formula  symmetry  experiment  method  result
orthorhombic PbHfS₃  Pnma, no. 62  volume 23.40 Å³/atom (diffraction)  HSE06+D3  volume 22 Å³ per atom
monoclinic Ag₃PdF₆  P2₁/c, no. 14  -  DFT (r2SCAN)  formation energy -1.3 eV per atom